First-principles data

We ran r2SCAN meta-GGA on the (100) facet of zeolite Li-A(BW) (LiAlSiO$_4$·H$_2$O) (O-terminated, with H2O beneath) and found that its γ$_{surf}$ is 0.52 J/m2.

We ran r2SCAN with HSE06 band edges on the point defect $\mathrm{Mg_{In}}$ in CaInF$_5$ (C2/c) (remark: further charges may be stable) and found that its (-1/0) level relative to the valence band maximum is 3.40 eV and its (-1/0) level's depth below the conduction band minimum is 3.97 eV.

We ran r2SCAN meta-GGA on the point defect $\mathrm{V_{Hf}}^{×}$ in CeHf$_3$O$_8$ (P1) (under Hf-rich growth conditions, 1a site at x = 0.48, y = 0.51, z = 0.95) and found that its total magnetic moment change ΔM is 0.0 μ_B.

We ran HSE06 hybrid DFT on a nearest-neighbor $\mathrm{V_{Zn}}$–$\mathrm{In_{Zn}}$ pair in zinc selenide and found that its M$_{tot}$ (q = 0) is 1 μ_B and its M$_{tot}$ (q = -1) is 0 μ_B.

When copper(I) hexafluoroantimonate(110) surface (Fm-3m) (terminated by 2 F, with CuSbF$_2$ beneath) is calculated with r2SCAN meta-GGA, the displacement of surface fluorine atoms away from the middle of the slab is 0.02 angstrom.

When Gd2CuO4 (Cmce) is calculated with r2SCAN meta-GGA, the average volume per atom is 12.9 Å³/atom. Experimentally, Gd2CuO4 (I4/mmm) has a volume of 12.75 Å³/atom (diffraction).

We ran r2SCAN+rVV10 on WMoS$_4$(010) surface (Cmm2) (terminated by 2 S, with WMo beneath) and found that its computed electronic band gap of the surface is 1.07 eV.

We ran r2SCAN with HSE06 band edges on S vacancy in BaAl4S7 (Pmn21) (site 2a at 0 0.86 0.52) (remark: further charges may be stable) and found that its ZPL position for electron capture by a center of charge +2 is 2.14 eV, its lattice relaxation energy for electron capture by the +2 charge state is 1.37 eV, its average phonon energy for electron capture in charge state +2 is 13 meV, its S (Huang–Rhys, lower bound) for e⁻ capture at q = +2 is 103.5, its classical nonradiative multiphonon (NMP) barrier for electron capture in charge state +2 is 0.11 eV and its PL band maximum ħω_max for radiative capture of a CBM electron in charge state +2 is 0.77 eV.